Crystal & Space group & Case & expt. & Theory & Result \\
\hline
K5TeCl3 & P-62m & - & - & DFT (LDA) & lattice constant a 9.825 Å; density 1.872 g/cm³; mean distance to the nearest neighbour 2.990 Å \\
ZrTi2MoN4 & R3m & - & - & DFT (PBE) & lattice constant a 3.081 Å; lattice constant c 30.23 Å; density 6.795 g/cm³; mean distance to the nearest neighbour 2.159 Å; shortest distance from Zr to its first shell of neighbours 2.242 Å; longest distance from Zr to its first shell of neighbours 2.249 Å \\
TaNi3 & Pmmn & - & a = 4.25, b = 5.114, c = 4.542 Å (diffraction, on the paper's own axes) & DFT (PBEsol) & lattice constant a 4.193 Å; lattice constant b 5.046 Å; lattice constant c 4.493 Å; density 12.47 g/cm³; mean distance to the nearest neighbour 2.498 Å; shortest distance from Ni to its first shell of neighbours 2.489 Å \\
ordered WSe0.5Te1.5 & P3m1 & -2.4% uniaxial strain along [11-20] & - & rev-vdW-DF2 & lattice constant a 3.475 Å; lattice constant c 13.93 Å; density 9.588 g/cm³; mean distance to the nearest neighbour 2.671 Å; shortest distance from Se to its first shell of neighbours 2.560 Å; longest distance from Se to its first shell of neighbours 2.578 Å \\